Calculated properties

Crystal & Symmetry & System & Method & Calculated lowest direct bandgap [eV] & observed \\
\hline
BN & P$\bar{6}$m2 & 2D slab, 1 ML & revTPSS & 4.865 & BN (hexagonal (h-BN), P63/mmc): smallest direct gap = 6.4 eV (film, 300 K, photocurrent spectroscopy) \\